DFT results

Crystal & Symmetry & Case & Functional & Remark & Result & lab value \\
\hline
ordered Cd$_{0.875}$Hg$_{0.125}$S$_{0.875}$Se$_{0.125}$ & R3m, no. 160 & [0001] axis strained uniaxially by +2% & r2SCAN & - & E$_{strain}$ 2.016 meV atom⁻¹; stress along the uniaxial loading direction (positive for tension) 1.353 GPa & - \\
PdAu$_{5}$Ag$_{4}$ & Cmmm, no. 65 & - & PBEsol & - & Debye temperature from elastic constants 199.0 K & - \\
CdHfF$_{6}$ & P4/mmm, no. 123 & -2.25% isotropic strain within the (001) plane & r2SCAN & doubtful: differences from other cells or methods may come from unequal k-meshes, smearings or other settings & reflectance at 589 nm 2.557 %; RI at 589 nm 1.381; imaginary part of the refractive index at 589 nm 0.003 & - \\
RaAs$_{2}$O$_{6}$ & P$\bar{3}$1m, no. 162 & +2.4% strain along [1$\bar{1}$00], no Poisson relaxation & SOGGA & - & E$_{strain}$ 5.395 meV atom⁻¹; stress along the uniaxial loading direction (positive for tension) 5.478 GPa & - \\
Y3Rh2Au & P4/mmm & - & PET-OMat-S (machine-learned potential) & - & average volume per atom 21 A^3/atom & - \\
VWFe$_{4}$ & F$\bar{4}$3m, no. 216 & - & BEEF-vdW & doubtful & mean density of states in a window of roughly ±0.2 eV centred on E$_{F}$ 1.451 states/eV per atom; electron spin polarization in an energy window around E$_{F}$ -8.09 %; largest atomic spin magnetic moment 1.463 Bohr magnetons & - \\
HNiOCl & Cm, no. 8 & magnetic moments in a 120° spiral & PBEsol & - & average distance from each atom to its closest neighbor 1.564 Å & - \\
VP$_{2}$S$_{6}$ & R3, no. 146 & - & LDA & - & mean density of states in a window of roughly ±0.2 eV centred on E$_{F}$ 0.587 states/eV per atom; electron spin polarization in an energy window around E$_{F}$ 99.99 %; largest atomic spin magnetic moment 1.036 Bohr magnetons & - \\
AuZn$_{3}$ & Pmm2, no. 25 & lattice parameters set to AuAg$_{3}$ values & r2SCAN & - & mean density of states in a window of roughly ±0.2 eV centred on E$_{F}$ 0.262 states/eV per atom & - \\
TlHBr$_{2}$ & I4/mcm, no. 140 & shear strain of +1.5% between the [110] and [001] directions & HSE06 & - & conduction-band effective mass 0.32 m0 & - \\
RhCo3N & Pm-3m & - & PET-OMat-S (machine-learned potential) & - & polycrystalline longitudinal sound velocity 6.027 km/s; S-wave velocity of the polycrystalline material 3.284 km/s; Debye temperature from elastic constants 493.6 K & - \\
C$_{18}$H$_{10}$Cl$_{2}$N$_{2}$O$_{4}$ & P2$_{1}$/c, no. 14 & under 1.5 GPa pressure & r2SCAN+D3(BJ) & - & average volume per atom 9 A^3/atom & C18H10Cl2N2O4 (P21/c) at ambient pressure: volume 10.73 Å³/atom (305 K, diffraction) \\
SrNbF$_{6}$ & Fm$\bar{3}$m, no. 225 & - & r2SCAN & - & density 2.883 g cm⁻³; average distance from each atom to its closest neighbor 2.035 Å; a 8.787 Å; ⟨d$_{NN}$⟩ (Sr site, 6-fold coordination) 2.413 Å & - \\
Ba3Sr2CaPd3Ag3 & C2 & -2% biaxial strain in the (100) plane & HSE06 & - & mean density of states in a window of roughly ±0.4 eV centred on E$_{F}$ 0.433 states/eV per atom; E$_{strain}$ 4.804 meV atom⁻¹; average in-plane stress (tensile positive) -1.261 GPa & - \\
Sr$_{5}$PbSe$_{6}$ & P$\bar{3}$1m, no. 162 & - & PBEsol & without LO-TO splitting & maximum zone-center phonon frequency (no LO-TO splitting) 174 cm⁻¹ & - \\
AcNaPb2S4 & Cccm & - & PBEsol & - & average volume per atom 26 A^3/atom & - \\
ordered Ge$_{0.5}$Sn$_{0.5}$Hf$_{3}$C$_{3}$ & R3m, no. 160 & - & PBEsol & - & E$_{form}$ -0.1 eV/atom & - \\
Hf$_{6}$CdBi$_{2}$ & P$\bar{6}$2m, no. 189 & - & LDA & doubtful: it includes the strain energy of another functional's geometry & E$_{form}$ -0.1 eV/atom & - \\
Mg$_{4}$CoCu$_{3}$ & P4/mmm, no. 123 & - & PBEsol+DMFT & - & largest long-lived d-shell local moment in the paramagnetic state 0.646 Bohr magnetons; largest instantaneous d-electron local moment 1.393 Bohr magnetons; quasiparticle mass renormalization 1.752 & - \\
SrMnWO6 & P312 & - & HSE06 & - & theoretical E$_{gap}$ 3.9 eV & - \\
Mg$_{2}$ZrRh$_{4}$Ge & P4/mmm, no. 123 & - & PBEsol & without LO-TO splitting & maximum zone-center phonon frequency (no LO-TO splitting) 350 cm⁻¹ & - \\
LaIrPb2 & Cmcm & - & PBEsol & without LO-TO splitting & maximum zone-center phonon frequency (no LO-TO splitting) 177 cm⁻¹ & - \\
ordered Mg$_{0.25}$Cd$_{0.5}$Hg$_{0.25}$S & I$\bar{4}$2m, no. 121 & - & vdW-DF3-opt2 & - & m$_{h}$* (harmonic average over directions) 0.382 m0 & - \\
Mn$_{6}$PdPt$_{3}$Ni$_{4}$ & P1, no. 1 & - & HSE06 & not the ground state & theoretical E$_{gap}$ 0.0 eV & - \\
LaPtGe2 & Cmcm & - & SevenNet-0 (machine-learned potential) & - & bulk elastic modulus 93 GPa & - \\
BAl$_{6}$As$_{6}$Sb & R3m, no. 160 & - & MS-B86bl & doubtful: it includes the strain energy of another functional's geometry & E$_{form}$ -0.3 eV/atom & - \\
MnNi$_{4}$ & I4/m, no. 87 & - & BEEF-vdW & - & magnetic moment per atom 1.1 μB per atom & Ni0.8Mn0.2 (alloy): saturation moment per atom 0.43 μB (96 K, at elevated temperature, not extrapolated to 0 K, magnetization) \\
PbCdSn$_{2}$Se$_{4}$ & Cmme, no. 67 & - & PET-MAD-S 1.6 (machine-learned potential) & - & average volume per atom 27 A^3/atom & - \\
In$_{3}$Ga$_{4}$P$_{4}$As$_{3}$ & R3m, no. 160 & -1.5% isotropic strain within the (0001) plane & r2SCAN & - & average volume per atom 23 A^3/atom & - \\
TiFe$_{2}$Zn & P4/mmm, no. 123 & lattice parameters set to TiFe$_{2}$Cd values & r2SCAN & doubtful & bulk elastic modulus 68 GPa & - \\
Sn$_{4}$CSi$_{3}$ & Amm2, no. 38 & -1% isotropic strain within the (001) plane & HSE06 & - & theoretical E$_{gap}$ 0.0 eV & - \\
Ge$_{5}$Te$_{6}$ & R$\bar{3}$m, no. 166 & - & r2SCAN+rVV10 & - & theoretical E$_{gap}$ 0.0 eV & - \\